First-principles data

At the hybrid DFT (HSE06) level, MgRh4Al3 intermetallic in Cmmm, orthorhombic ((001) biaxial strain, ε = +1.5%) shows a computed band gap of 0.00 eV.

At the DFT (LDA) level, HfSeHBr in R3m shows an electron effective mass of 0.53 mₑ.

At the r²SCAN+D4 level, the magnesium cadmium mercury sulfide MgCdHgS3 in C2221, orthorhombic (remark: doubtful: it includes the strain energy of another functional's geometry) shows an E_form of -0.92 eV per atom.

At the DFT (r2SCAN) level, Zr2OsCo intermetallic in R-3m, rhombohedral (remark: not the ground state) shows an E_form of -0.48 eV per atom.

At the DFT (LDA) level, GeCl3F3Si in C2/m, monoclinic (under 4 GPa pressure) shows a hole effective mass (harmonic mean over directions) of 1.262 mₑ.

According to DFT (LDA), GaSeS in P-1, triclinic has a lowest zone-center optical phonon frequency (negative if imaginary) of 59.55 cm⁻¹.

According to DFT (r2SCAN), ordered Mg0.5Cd0.5Se in C2/m, monoclinic (lattice fixed to that of MgPbSe2) has a computed minimum direct band gap of 0.900 eV.

According to r²SCAN+D3(BJ)-ATM, C10H6Cl2N2S2 in P-1, triclinic (remark: doubtful) has a hole effective mass (harmonic mean over directions) of 6.192 mₑ.

According to DFT-PBEsol, ordered Mg0.8Hg0.2S0.4Te0.6 in Cm, monoclinic (lattice fixed to that of Cd4HgS2Te3) has a hole effective mass (harmonic mean over directions) of 0.600 mₑ.

According to DFT (r2SCAN), HgAsSb in P4/nmm, tetragonal has a density of states N(E) averaged over approximately EF ± 0.2 eV of 0.381 states/eV per atom, a polycrystalline shear modulus in the Voigt-Reuss-Hill approximation of 15.27 GPa, a polycrystalline Young's modulus (Hill) of 40.39 GPa, a Poisson's ratio from the Hill-averaged bulk and shear moduli of 0.323, a longitudinal wave velocity of the polycrystalline aggregate of 2.603 km s⁻¹ and a polycrystalline transverse sound velocity of 1.331 km s⁻¹.

At the DFT-PBEsol level, Ga5N3As2 in R3m, rhombohedral shows an E_form of -0.17 eV per atom.

Experimentally, ZrSiO4 (I41/a) has a = 4.712 Å (scheelite) and a density of 5.19 g/cm³ (scheelite type). At the hybrid DFT (HSE06) level, reidite (zirconium silicate) in I41/a, tetragonal shows a cell parameter a of 4.730 angstrom, a length of lattice vector c of 10.49 angstrom, a density of 5.188 g/cc and a mean distance to the closest neighbouring atom of 1.731 angstrom.

According to DFT-PBEsol, Mg3Be2Se2Te3 in Imm2, orthorhombic has a lowest zone-center optical phonon frequency (negative if imaginary) of 24.37 cm⁻¹.

At the DFT-PBEsol level, ordered Mg0.2Hg0.8Se0.4Te0.6 in I-4m2, tetragonal shows an elastic stiffness coefficient c11 of 67.47 GPa, an elastic stiffness coefficient c12 of 26.34 GPa, an elastic stiffness coefficient c13 of 38.42 GPa, an elastic stiffness coefficient c33 of 52.48 GPa, a Poisson's ratio from the Hill-averaged bulk and shear moduli of 0.366 and a longitudinal wave velocity of the polycrystalline aggregate of 2.933 km s⁻¹.

According to DFT (r2SCAN), the yttrium scandium oxide Y6Sc2O in Fm-3m, cubic has a Poisson's ratio from the Hill-averaged bulk and shear moduli of 0.373.

According to DFT-PBEsol, ordered Hf0.5Zr0.5TiNiRu in P-4m2, tetragonal has an average volume per atom of 15.0 A^3/atom.

According to hybrid DFT (HSE06), In4AlN3As2 in Cm (remark: doubtful: it includes the strain energy of another functional's geometry) has an E_form of -0.12 eV per atom.

At the PET-OMAD-S (machine-learned potential) level, Cs2CaZn2S4 in C2/m shows an average volume per atom of 25.5 A^3/atom.

According to MACE-MPA-0 (machine-learned potential), ordered Hf0.5Ti1.5SiC3 in P3m1, trigonal (+2.4% [11-20] uniaxial strain) has an average volume per atom of 12.8 A^3/atom.

According to DFT (LDA), the calcium tantalum titanium oxide Ca3TaTi2O9 in P-3m1, trigonal has a density of states N(E) averaged over approximately EF ± 0.4 eV of 0.189 states/eV per atom.

According to hybrid DFT (HSE06), BaLaCoRuO6 in I-4, tetragonal has a largest single-site spin moment (m_max) of 2.707 μ_B.

At the hybrid DFT (HSE06) level, the lanthanum tantalum sulfide La3TaS7 in Cmcm, orthorhombic ((001) biaxial strain, ε = +1%) shows an average volume per atom of 24.5 A^3/atom.

In the lab, C4H4N2O3 (P-1) shows a = 4.62, b = 7.049, c = 7.345 Å (single crystal, 150 K, single-crystal X-ray diffraction, on the paper's own axes). According to HSE06+D3, C4H4N2O3 in P-1, triclinic (under 1.5 GPa pressure) has a cell parameter a of 4.460 angstrom, a lattice parameter b of 6.936 angstrom, a length of lattice vector c of 7.080 angstrom, a density of 1.960 g/cc, a mean distance to the closest neighbouring atom of 1.120 angstrom and a smallest first-neighbour distance of nitrogen of 1.032 angstrom.

At the DFT-PBEsol level, the scandium silver oxide ScAgO2 in P63/mmc, hexagonal (lattice fixed to that of LuAgO2) shows an elastic stiffness coefficient c33 of 232.7 GPa, an elastic stiffness coefficient c44 of 23.31 GPa, a Poisson's ratio from the Hill-averaged bulk and shear moduli of 0.282, a longitudinal wave velocity of the polycrystalline aggregate of 5.157 km s⁻¹, a polycrystalline transverse sound velocity of 2.840 km s⁻¹ and a Debye temperature from elastic constants of 378.7 K.